Crystal	Space group	Case	measured	Method	Remark	Calculated Eg [eV]
trigonal N5 Ru1 Ta2 V2	P3m1, No. 156	-	-	WC	-	0.00
LiMgPdSn-type MnFeCoSi	-	-	-	HSE	doubtful	0.00
tetragonal Ag2 O1	P4₂/mnm, No. 136	-	Ag2 O1 (Pn-3m): band gap = 1.2 eV (approximate value)	GGA-PBEsol	-	0.00
triclinic Ag1 Cu1 Ga2 S1 Se1 Te2	P1, No. 1	-	-	HSE	-	1.29
monoclinic H3 Li1 S2	C2/m, No. 12	-	-	HSE06+D3	-	5.16
trigonal Mg1 O2 Zn1	P3̄m1, No. 164	-	Mg1 O2 Zn1 (alloy, P63mc): band gap = 4.5 eV (film)	SCAN+rVV10	-	2.57
rhombohedral As4 Se3	R3̄m, No. 166	-	-	r²SCAN	-	0.00
tetragonal Al1 In1 Mn2	P4/mmm, No. 123	-	-	WC	-	0.00
cubic Ir1 Li1 Sn1 Ti1	F4̄3m, No. 216	-	-	HSE	-	1.74
rhombohedral C2 Ge1 Si1	R3m, No. 160	-	-	WC	-	0.30
monoclinic Cl1 K2 N2	C2/m, No. 12	-	-	r²SCAN	-	0.00
orthorhombic F1 Se2 Ta1	Imma, No. 74	-	-	mBEEF	-	0.00
Sr2Cu	I4/mmm	-	-	GGA-PBEsol	-	0.00
tetragonal Ga1 In2 Zr3	P4/mmm, No. 123	-	-	HSE	-	0.00
tetragonal Al2 Pt5 Sc1	I4/mmm, No. 139	-	-	HSE	-	0.00
ScRhPdCu	Pmmm	-	-	vdW-DF3-opt1	-	0.00
orthorhombic Sc2 Si3	Imm2, No. 44	keeping the Y₂Si₃ lattice	-	rSCAN	-	0.00
FeCo2Ga	Fm-3m	+2.4% biaxial strain in the (001) plane	unstrained FeCo2Ga (Fm-3m): band gap = 0 eV (metallic, no gap)	HSE	-	0.00
Hf2SnSe6	P-3m1	-	-	GGA-PBEsol	-	0.36
cubic Cs1 F6 Ta1	Fm3̄m, No. 225	-	-	HSE	-	8.72
CdHfO3	R3c	-	-	HSE	-	4.06
F1 Li1	-	under biaxial strain of +1.6% in the (110) plane	unstrained F1 Li1 (NaCl structure, Fm-3m): band gap = 13.6 eV	GGA-PBEsol	-	8.81
trigonal Br1 Cs3 F2	P3̄m1, No. 164	keeping the Cs₃F₂Cl lattice	-	HSE	-	5.58
monoclinic Cd1 In1 Li1 Se3	Cm, No. 8	under biaxial strain of +2.4% in the (001) plane	-	r²SCAN	-	1.50